compound  symmetry  case  method  calculated band gap [eV]  experimental value
titanium chromium carbide (TiCrC2)  R-3m  -  DFT (PBEsol)  0.00  -
CuLaOSe  P4/nmm  ε_biax = +3% in the (001) plane  HSE03  2.41  unstrained CuLaOSe (P4/nmm): band gap 2.8 eV (direct)
Al2Ga2SiO8  C2/m  ε_biax = +0.8% in the (001) plane  DFT (PBEsol)  2.95  -
K2NiF4-type ZrSr2O4  -  -  WC  3.08  -
half-Heusler PtYSb  -  -  hybrid DFT (HSE06)  0.66  band gap 0.16 eV (high-temperature resistivity)
indium gallium cadmium oxide (InGaCdO4)  R3m  constrained to the InGaZnO4 lattice  DFT (PBEsol)  1.03  -
NaSbSe2  R-3m  constrained to the NaAsSe2 lattice  HSE06@PBE  1.22  unstrained NaSbSe2 (Fm-3m): band gap 1.3 eV (298 K, approximate)
2H-GaCuO2  P63/mmc  -  r2SCANh  1.91  GaCuO2 (delafossite): optical gap 3.6 eV (direct absorption edge)
AlBNSb  Cm  -0.75% strain applied along the [010] axis  DFT (r2SCAN)  0.00  -
hexagonal GaInO3  -  at p = 3 GPa  DFT (PBEsol)  1.61  GaInO3 (β-Ga2O3 type, C2/m) at ambient pressure: band gap 3.3 eV (approximate)
indium gallium aluminum nitride (InGa2Al3N6)  P3m1  -3% strain along [0001], no Poisson relaxation  DFT (PBE)  1.43  -
silver sulfide (Ag2S)  Cmcm  -  PBE0  2.50  Ag2S (α, P21/c): band gap 0.9 eV (bulk, approximate value)
BaSrTi2O6  Amm2  -  hybrid DFT (HSE06)  3.50  Ba0.5Sr0.5TiO3 (alloy, Pm-3m): optical gap 3.05 eV (film, spin-coated at 5500 rpm on Si, annealed at 850 C, Tauc plot from reflectance)
SnGe3Si2N8  Pm  +3.6% biaxial (001) strain at constant perpendicular cell length  HSE06@PBE  3.00  -
barium titanium zirconium oxide (Ba2TiZrO6)  P4/mmm  -  HSE06+D3(BJ)  3.75  Ba2TiZrO6 (alloy, Pm-3m): band gap 3.3 eV (diffuse reflectance)
hafnium titanium oxide (HfTi3O8)  C2/m  -  hybrid DFT (HSE06)  3.42  -
tungsten molybdenum oxide (WMoO6)  P21/m  -3% strain applied along the [001] axis  HSE06@PBE  2.70  -
CuSbSe2  R3m  -  RPBE  0.00  CuSbSe2 (Pnma): band gap 1.09 eV (approximate value)
copper titanium sulfide (Cu4TiS4)  I-42m  at p = 5 GPa  HSE03  2.21  -
cubic PbTiO3  Pm-3m  started as Pmmm  PBE+U  2.06  -
alpha-FeBiO3  -  +3% biaxial (0001) strain at constant perpendicular cell length  DFT (PBEsol)  1.02  -
SnGe7Si4  P3m1  ε_biax = +3% in the (0001) plane  hybrid DFT (HSE06)  0.00  -
indium gallium yttrium nitride (InGa4YN6)  P3m1  ε_biax = -1.5% in the (0001) plane  PBEsol0  2.52  -
In3AlNSb3  Pmm2  -0.5% biaxial strain in the (001) plane  DFT (PBE)  0.00  -
TaW3Mo2 intermetallic  Cm  -1% strain applied along the [010] axis  DFT (r2SCAN)  0.00  -
bismuth indium selenide (BiInSe3)  -  2D form  WC  1.09  -
vacancy-ordered double perovskite K2SeBr6  -  -  WC  1.59  -
barium aluminum tantalum oxide (Ba2AlTaO6)  P4/mmm  -  DFT (r2SCAN)  1.27  -
2H-SiGe  -  -2.4% strain applied along the [11-20] axis  PBE0  1.40  Si0.5Ge0.5 (alloy, amorphous): optical gap 1.43 eV (film, hydrogenated a-Si,Ge:H, about 50 at.% Ge, magnetron sputtered, Tauc plot)
sodium copper selenide (NaCuSe)  P4/nmm  +2.4% strain applied along the [110] axis  PBEsol+D3(BJ)  0.20  -
tin germanide (SnGe3)  R3m  -2% strain applied along the [0001] axis  DFT (PBEsol)  0.00  -
IrCu intermetallic  P-1  -  DFT (r2SCAN)  0.00  -